With HSE, we obtain for the (100) surface of TiO2-II [Pbcn] (9.1 Å film) a calculated band gap of 3.95 eV. Experiment gives TiO2 (Pbcn) a band gap of 3.18 eV (powder, nanostructure, valence-loss EELS and UV-VIS diffuse reflectance).
With HSE, we obtain for TiVTe4 [P2/m] a calculated band gap of 0.00 eV.
Calculations on cubic BaCl₂(111) surface [Fm-3m, No. 225] (film thickness 16.7 Å) with r²SCAN yield a calculated band gap of 6.09 eV.
With PBE0@PBE, we obtain for tetragonal ZrO₂(100) surface [P4₂/nmc, No. 137] (film thickness 9.1 Å) a calculated band gap of 5.49 eV. Experiment gives bulk ZrO2 (tetragonal, P42/nmc) a band gap of 5.8 eV.
Calculations on the (110) surface of CaCl2 [Fm-3m] (9.4 Å film) with rev-vdW-DF2 yield a calculated band gap of 4.31 eV. Measurements on bulk CaCl2 (Pnnm) find a band gap of 10.5 eV (single crystal, XPS and quantum yield).
With HSE, we obtain for rhombohedral PbSnSSe(11-20) surface [R3m, No. 160] (film thickness 8.4 Å) a calculated band gap of 1.44 eV.
With HSE06@PBE, we obtain for an atomically thin sheet of monoclinic WTeS [C2/m, No. 12] (layer count 1) a calculated band gap of 1.83 eV.
With HSE06@PBE, we obtain for an atomically thin sheet of monoclinic BiSb₃Se₃Te₃ [Pm, No. 6] (N = 3 layers) a calculated band gap of 0.29 eV.